Simulation summary

Compound & Space group & System & Method & Remark & Result & expt. \\
\hline
BaPbGe$_{2}$O$_{6}$ & P4/mmm, tetragonal & - & SCAN & - & computed E$_{gap}$ 0.00 eV & - \\
B$_{2}$Te$_{5}$ & I4/m, tetragonal & - & AM05 & - & formation energy 0.20 eV per atom & - \\
GeBiSb$_{3}$Te$_{7}$ & P3m1, trigonal & - & rev-vdW-DF2 & - & atomic volume 32.0 A^3/atom & - \\
CaF2-type cobalt disilicide & - & - & DFT (PBE) & - & atomic volume 12.9 A^3/atom & volume = 12.87 Å³/atom (diffraction) \\
C5SiN8 & R-3m & - & DFT (PBEsol) & - & ρ$_{calc}$ 3.525 g cm⁻³; average distance from each atom to its closest neighbor 1.446 Å; lattice constant a 4.813 Å; cell length c 14.11 Å; mean radius of the first coordination shell around the carbon site 1.705 Å & - \\
GeSi$_{4}$C$_{5}$ & R3m, rhombohedral & - & WC & doubtful: it includes the strain energy of another functional's geometry & formation energy 0.36 eV per atom & - \\
body-centered cubic lithium & - & - & WC & doubtful: it includes the strain energy of another functional's geometry & ΔE relative to R$\bar{3}$m 2.82 meV atom⁻¹ & - \\
cubic barium stannate & Pm$\bar{3}$m, cubic & - & DFT (PBE) & - & VRH shear modulus G 88.84 GPa; E$_{VRH}$ 218.0 GPa; elastic tensor component C$_{11}$ 247.9 GPa; elastic tensor component C$_{12}$ 75.67 GPa; elastic tensor component C$_{44}$ 90.72 GPa & shear modulus = 99.9 GPa (cubic, ceramic, 298 K, about 95% dense), Young's modulus = 244 GPa (cubic, ceramic, 298 K, about 95% dense) \\
TiMoN$_{2}$ & P$\bar{3}$m1, trigonal & - & PET-OMat-S (machine-learned potential) & - & VRH shear modulus G 182.2 GPa; E$_{VRH}$ 454.2 GPa; elastic tensor component C$_{11}$ 478.6 GPa; elastic tensor component C$_{12}$ 153.8 GPa; elastic tensor component C$_{13}$ 209.0 GPa; elastic tensor component C$_{33}$ 624.1 GPa & - \\
D022 TiAl3 & I4/mmm & - & DFT (r2SCAN) & - & minimum optical phonon frequency ω$_{min}$ at the Γ point (imaginary modes negative) 205.7 cm-1 & - \\
MnBiSbTe$_{4}$ & - & free-standing 2D crystal & DFT (PBEsol) & - & lattice constant a 4.214 Å; average distance from each atom to its closest neighbor 2.928 Å; thickness excluding van der Waals radii 10.66 Å & - \\
IrPt$_{2}$Ni$_{5}$Si$_{8}$ & Pm, monoclinic & (001)-plane biaxial strain: -2.4% & PET-MAD-S 1.6 (machine-learned potential) & - & elastic strain energy 16.44 meV atom⁻¹; average of the two in-plane principal stresses (tension taken as positive) -8.685 GPa & - \\
Mo4MnAs & P4/mcc & - & DFT (PBE) & - & total magnetic moment per atom 0.00 μB/atom & - \\
TaNbP$_{2}$ & Imm2, orthorhombic & Imm2-type order, 33% pairs of dissimilar atoms & DFT (PBE) & - & atomic volume 15.9 A^3/atom & - \\
magnesium metagermanate (MgGeO$_{3}$) & R32, rhombohedral & - & DFT (PBE) & - & average electron effective mass 0.29 m_e & - \\
Fe$_{3}$Pt$_{2}$Co$_{3}$ & P$\bar{4}$m2, tetragonal & (001)-plane biaxial strain: -1% & DFT (PBE) & - & DOS near E$_{F}$ (about ±0.2 eV) 0.956 states/eV per atom; spin polarization P close to the Fermi level -58.32 %; maximum site-projected spin moment 2.773 μB; elastic strain energy 1.901 meV atom⁻¹; average of the two in-plane principal stresses (tension taken as positive) -2.352 GPa & - \\